First-principles data

We ran mBEEF on orthorhombic AuPd₄Fe (Pmmm) (uudd state) and found that its maximum local spin moment is 3.482 μ_B and its energy relative to the FM-initialized state is 92.08 meV per Fe atom.
We ran DFT (PBEsol) on orthorhombic ordered Sn₂.₅Si₁.₅Pb (Imm2) (constrained to the Sn₅Ge₂Si₃ lattice) and found that its DOS within ~0.2 eV of E_F is 0.178 states/eV per atom.
When Nb3Ag (P4/nmm) is calculated with HSE06 hybrid DFT, the DOS within ~0.2 eV of E_F is 0.665 states/eV per atom.
Experimentally, InTe (I4/mcm) at ambient pressure has a band gap of 0.22 eV (polycrystal, optical absorption). When cubic InTe (Fm3̄m) (under an applied pressure of 1.5 GPa) is calculated with HSE12s, the computed E_gap is 0.0 eV.
Experimentally, USb (Fm-3m) has a volume of 29.45 Å³/atom (diffraction). We ran DFT (PBEsol) on USb (Pm-3m) and found that its atomic volume is 25 Å^3/atom.
We ran DFT (PBEsol) on rhombohedral NiSbSn (R3̄m) and found that its atomic volume is 20 Å^3/atom.
When hexagonal TiO (P6̄2m) (biaxial ε_∥ = +1.5%, (0001) plane) is calculated with PET-OMat-S (machine-learned potential), the elastic strain energy is 6.454 meV atom⁻¹ and the average in-plane stress (tensile positive) is 6.320 GPa.
We ran PBEsol+SOC on orthorhombic Cu₂Ni (Cmmm) and found that its DOS within ~0.2 eV of E_F is 0.677 states/eV per atom.